[r²SCAN shifted to the HSE06 gap] BaAl(BO3)F2 in P-62c: refractive index at long wavelengths = 1.62, electronic permittivity = 2.61, refractive index at 589 nm = 1.63, birefringence at long wavelengths = 0.031, birefringence at 589 nm = 0.032, Abbe number = 83
[r²SCAN shifted to the HSE06 gap] Cs₂Ga₂O₇Sb₂ in No. 164: refractive index at long wavelengths = 1.79, electronic permittivity = 3.19, refractive index at 589 nm = 1.83, birefringence at long wavelengths = 0.051, birefringence at 589 nm = 0.062, Abbe number = 27
[r²SCAN shifted to the HSE06 gap] Ba3SrIrO6 in R-3c: refractive index at long wavelengths = 2.22, electronic permittivity = 4.92, refractive index at 589 nm = 1.88, birefringence at long wavelengths = 0.142, birefringence at 589 nm = 0.272, onset of direct absorption at 1 per μm = 1.50 eV
[r²SCAN shifted to the HSE06 gap] AgCu₂LiO₂ in No. 72: refractive index at long wavelengths = 2.54, electronic permittivity = 6.46, refractive index at 589 nm = 2.85, birefringence at long wavelengths = 0.084, birefringence at 589 nm = 0.269, onset of direct absorption at 1 per μm = 2.24 eV
[r²SCAN shifted to the HSE06 gap] Ag₂AsO₆V in No. 2: refractive index at long wavelengths = 2.14, electronic permittivity = 4.59, refractive index at 589 nm = 2.24, birefringence at long wavelengths = 0.187, birefringence at 589 nm = 0.227, Abbe number = 13
[r²SCAN+rVV10 shifted to the HSE06 gap] KInCl2 in P4/mmm: refractive index at long wavelengths = 2.00, electronic permittivity = 4.01, refractive index at 589 nm = 2.20, birefringence at long wavelengths = 0.002, birefringence at 589 nm = 0.065, onset of direct absorption at 1 per μm = 2.24 eV
[r²SCAN shifted to the HSE06 gap] N₇ScSi₄Sr in No. 186: refractive index at long wavelengths = 2.14, electronic permittivity = 4.59, refractive index at 589 nm = 2.19, birefringence at long wavelengths = 0.008, birefringence at 589 nm = 0.010, Abbe number = 32
[r²SCAN shifted to the HSE06 gap] NOSbTh₂ in No. 119: refractive index at long wavelengths = 3.51, electronic permittivity = 12.3, refractive index at 589 nm = 3.31, birefringence at long wavelengths = 0.574, birefringence at 589 nm = 0.776, onset of direct absorption at 1 per μm = 1.05 eV
[r²SCAN shifted to the HSE06 gap + spin-orbit coupling] I₆PbSr₂ in No. 12: refractive index at long wavelengths = 2.09, electronic permittivity = 4.39, refractive index at 589 nm = 2.23, birefringence at long wavelengths = 0.052, birefringence at 589 nm = 0.078, Abbe number = 9.5
[r²SCAN+U+rVV10 shifted to the HSE06 gap] AgBr₆Na₂Ni in No. 1: refractive index at long wavelengths = 2.67, electronic permittivity = 7.11, refractive index at 589 nm = 1.51, birefringence at long wavelengths = 0.864, birefringence at 589 nm = 0.649, onset of direct absorption at 1 per μm = 0.86 eV
[r²SCAN+rVV10 shifted to the HSE06 gap] C₇H₈N₄ in No. 18: refractive index at long wavelengths = 1.73, electronic permittivity = 2.98, refractive index at 589 nm = 1.76, birefringence at long wavelengths = 0.193, birefringence at 589 nm = 0.211, Abbe number = 36
[r²SCAN+rVV10 shifted to the HSE06 gap] Se₃Sr in No. 7: refractive index at long wavelengths = 2.79, electronic permittivity = 7.79, refractive index at 589 nm = 3.24, birefringence at long wavelengths = 0.827, birefringence at 589 nm = 1.362, onset of direct absorption at 1 per μm = 1.36 eV
[r²SCAN shifted to the HSE06 gap] CaF₆Sn in No. 149: refractive index at long wavelengths = 1.42, electronic permittivity = 2.01, refractive index at 589 nm = 1.42, birefringence at long wavelengths = 0.010, birefringence at 589 nm = 0.011, Abbe number = 92
[r²SCAN shifted to the HSE06 gap] AgK₂O₂Rb in No. 58: refractive index at long wavelengths = 1.80, electronic permittivity = 3.25, refractive index at 589 nm = 1.87, birefringence at long wavelengths = 0.063, birefringence at 589 nm = 0.075, Abbe number = 15
[r²SCAN+U+rVV10 shifted to the HSE06 gap] BrOV in No. 59: refractive index at long wavelengths = 2.07, electronic permittivity = 4.28, refractive index at 589 nm = 2.14, birefringence at long wavelengths = 0.137, birefringence at 589 nm = 0.149, Abbe number = 18
[r²SCAN+U shifted to the HSE06 gap] AgCoAsO4 in I-4: refractive index at long wavelengths = 1.78, electronic permittivity = 3.17, refractive index at 589 nm = 1.82, birefringence at long wavelengths = 0.033, birefringence at 589 nm = 0.034, Abbe number = 28
[r²SCAN shifted to the HSE06 gap + spin-orbit coupling] AsPbRb in No. 186: refractive index at long wavelengths = 3.39, electronic permittivity = 11.5, refractive index at 589 nm = 3.48, birefringence at long wavelengths = 0.642, birefringence at 589 nm = 1.060, onset of direct absorption at 1 per μm = 0.52 eV
[r²SCAN+rVV10 shifted to the HSE06 gap] C₂F₂O₅ in No. 92: refractive index at long wavelengths = 1.51, electronic permittivity = 2.29, refractive index at 589 nm = 1.52, birefringence at long wavelengths = 0.018, birefringence at 589 nm = 0.018, Abbe number = 75
[r²SCAN+rVV10 shifted to the HSE06 gap] BrF₂Tl in No. 12: refractive index at long wavelengths = 1.93, electronic permittivity = 3.72, refractive index at 589 nm = 2.03, birefringence at long wavelengths = 0.381, birefringence at 589 nm = 0.506, onset of direct absorption at 1 per μm = 2.73 eV
[r²SCAN shifted to the HSE06 gap] KNaSO4 in P-3m1: refractive index at long wavelengths = 1.54, electronic permittivity = 2.37, refractive index at 589 nm = 1.55, birefringence at long wavelengths = 0.014, birefringence at 589 nm = 0.015, Abbe number = 84; vs observed: KNaSO4 (P3m1): refractive index = 1.49 (powder, at 589 nm, in the basal plane, grain immersion)
[r²SCAN+rVV10 shifted to the HSE06 gap] C₁₂H₁₅N₇O₂ in No. 11: refractive index at long wavelengths = 1.78, electronic permittivity = 3.18, refractive index at 589 nm = 1.83, birefringence at long wavelengths = 0.451, birefringence at 589 nm = 0.516, Abbe number = 21
[r²SCAN+rVV10 shifted to the HSE06 gap] BaCaTe₂ in No. 59: refractive index at long wavelengths = 2.39, electronic permittivity = 5.72, refractive index at 589 nm = 2.60, birefringence at long wavelengths = 0.017, birefringence at 589 nm = 0.036, onset of direct absorption at 1 per μm = 2.79 eV
[r²SCAN+rVV10 shifted to the HSE06 gap] Ga₂I₄InNa in No. 10: refractive index at long wavelengths = 2.59, electronic permittivity = 6.69, refractive index at 589 nm = 2.97, birefringence at long wavelengths = 0.034, birefringence at 589 nm = 0.079, onset of direct absorption at 1 per μm = 1.75 eV
[r²SCAN+rVV10 shifted to the HSE06 gap] Na2TmSbSe4 in P2/m: refractive index at long wavelengths = 2.86, electronic permittivity = 8.18, refractive index at 589 nm = 3.34, birefringence at long wavelengths = 0.301, birefringence at 589 nm = 0.558, onset of direct absorption at 1 per μm = 2.05 eV